First-principles data

Within LDA, YNi4Cd (space group F-43m) (+0.5% biaxial strain in the (001) plane) is found to have a density of states within about 0.2 eV of the Fermi level of 0.787 states/eV per atom. Within LDA, Ag2CoSc3 (space group Cmmm, no. 65) is found to have a density of states within about 0.4 eV of the Fermi level of 0.769 states/eV per atom. ordered InAu2Sb0.5As0.5 (space group I4/mmm, no. 139) was studied in HSE06 (remark: doubtful: it includes the strain energy of another functional's geometry), where its energy of formation equals -0.01 eV/atom. Within PBEsol, Cd2Mg3Te6Zn (space group P-4m2, no. 115) is found to have a volume of 32.5 Å³/atom. Within r2SCAN+D3(BJ), octafluoronaphthalene (C10F8) (at 0.5 GPa) is found to have a volume of 11.5 Å³/atom. Experiment gives C10F8 (P21/c) at ambient pressure a volume of 11.76 Å³/atom (100 K, diffraction). C4H8N10O8 (space group P-1) (at 4.5 GPa) was studied in rVV10, where its volume equals 8.4 Å³/atom. Measurements on C4H8N10O8 (P-1) at ambient pressure find a volume of 9.79 Å³/atom (296 K, diffraction). Cu3Ta13 (space group Amm2, no. 38) was studied in HSE06, where its theoretical band gap equals 0.00 eV. Within MS2, F2MnS6 (space group C2/m, no. 12) (-3.6% biaxial strain in the (010) plane) is found to have a net moment of 0.56 μB/atom. body-centered cubic yttrium (at 2 GPa) was studied in TM, where its volume equals 31.3 Å³/atom. Measurements on Y (P63/mmc) at ambient pressure find a volume of 33.18 Å³/atom (diffraction). Within r2SCAN, CoFe3Ni7Pt (space group Pmmm, no. 47) (-0.5% biaxial strain in the (001) plane) is found to have a net moment of 1.35 μB/atom. Within PBEsol, GaNi3 (space group R-3m, no. 166) is found to have a density of states within about 0.4 eV of the Fermi level of 1.025 states/eV per atom, a spin polarisation near the Fermi level of -17.46 % and a largest spin moment on one atom of 0.173 μB. Within HSE06, RbSe2Yb (space group R-3m, no. 166) (+0.5% biaxial strain in the (0001) plane) (remark: doubtful: two programs disagree under PBEsol; 4f levels left out) is found to have a theoretical band gap of 2.89 eV. Within BEEF-vdW, Ni2Al (space group I4/mcm) is found to have a density of states within about 0.2 eV of the Fermi level of 0.669 states/eV per atom. Within r2SCAN+D3(BJ), AsBrTe (space group P3m1, no. 156) (remark: doubtful: two programs disagree under rev-vdW-DF2) is found to have a mean electron mass of 0.25 m_e. PbMg2SeTe2 (space group P3m1) (at 2 GPa) was studied in r2SCAN, where its volume equals 33.3 Å³/atom. Within HSE06, AuGeHfSi (space group P4/nmm, no. 129) (on the lattice of HfCuGeSi) is found to have a density of states within about 0.2 eV of the Fermi level of 0.277 states/eV per atom. BrHgI (space group Cmc21, no. 36) (at 4 GPa) was studied in PBEsol+D3(BJ), where its theoretical band gap equals 1.04 eV. Experiment gives BrHgI (alloy, Cmc21) at ambient pressure a band gap of 2.7 eV (approximate absorption edge from UV-vis diffuse reflectance). Within MS1, AgCo4 (space group I4/m) is found to have a density of states within about 0.2 eV of the Fermi level of 0.708 states/eV per atom, a spin polarisation near the Fermi level of -59.47 % and a largest spin moment on one atom of 1.830 μB. Within MACE-MPA-0 (machine-learned potential), scheelite-type strontium molybdate(VI) is found to have a volume of 15.4 Å³/atom. In the lab, it shows a volume of 14.71 Å³/atom (diffraction). C7H7IN2Se (space group P-1, no. 2) (at 2 GPa) was studied in HSE06+D3, where its theoretical smallest direct gap equals 3.748 eV. Within MACE-MPA-0 (machine-learned potential), LaRuGeSi (space group P21/m) is found to have a shear modulus (Hill average) of 55.80 GPa, a Young's modulus (Hill average) of 143.2 GPa, a Poisson's ratio (Hill average) of 0.283, a longitudinal speed of sound in a polycrystal of 5.079 km/s, a transverse speed of sound in a polycrystal of 2.793 km/s and an elastic Debye temperature of 342.8 K. CdO10V4 (space group Amm2, no. 38) was studied in PBEsol+DMFT, where its theoretical band gap equals 0.72 eV. 1T-moly disulfide was studied in r2SCAN+D3(BJ), where its lattice constant a equals 3.215 Å, its lattice constant c equals 5.914 Å, its density equals 5.022 g/cm³, its mean distance to the nearest neighbour equals 2.415 Å, its shortest distance from Mo to its first shell of neighbours equals 2.415 Å and its longest distance from Mo to its first shell of neighbours equals 2.415 Å. When MoS2 (P-3m1) is measured, a = 3.19, c = 5.945 Å (single crystal, 293 K, single-crystal X-ray diffraction). When MoS2 (hexagonal, P63/mmc) is measured, the density is 5060 kg/m³ (298 K). Within vdW-DF3-opt1, Ba2P3Pd3 (space group Immm, no. 71) is found to have a theoretical band gap of 0.00 eV.